Calculated properties

At the PBE level, MgO in Fm-3m (+2.4% biaxial strain in the (001) plane) (remark: without LO-TO splitting) shows a maximum zone-center phonon frequency (no LO-TO splitting) of 427 cm⁻¹. Experimentally, unstrained MgO (rocksalt, Fm-3m) has a highest zone-centre phonon of 396.5 cm⁻¹ (single crystal, 295 K, infrared reflectance).
At the SevenNet-l3i5 (machine-learned potential) level, LaYGa2O6 in I-42m, No. 121 (remark: without LO-TO splitting) shows a maximum zone-center phonon frequency (no LO-TO splitting) of 693 cm⁻¹.
According to PET-OMat-S (machine-learned potential), In4P3As in Cm, No. 8 (remark: without LO-TO splitting) has a maximum zone-center phonon frequency (no LO-TO splitting) of 311 cm⁻¹.
According to rigid-ion Morse (force field), Ba2SrTi3O9 in P3m1, No. 156 (remark: doubtful; without LO-TO splitting) has a maximum zone-center phonon frequency (no LO-TO splitting) of 759 cm⁻¹.